Simulation summary

When a sheet of VTeI (space group P21/m) (1 layer) is calculated with PBEsol+SOC, the net spin moment is 0.7 μB/atom.

When PuSb (Fm-3m) is measured, the saturation moment per atom is 0.34 μB (single crystal, 5 K, SQUID magnetization). When B1 plutonium monoantimonide is calculated with hybrid DFT (HSE06), the net spin moment is 2.5 μB/atom.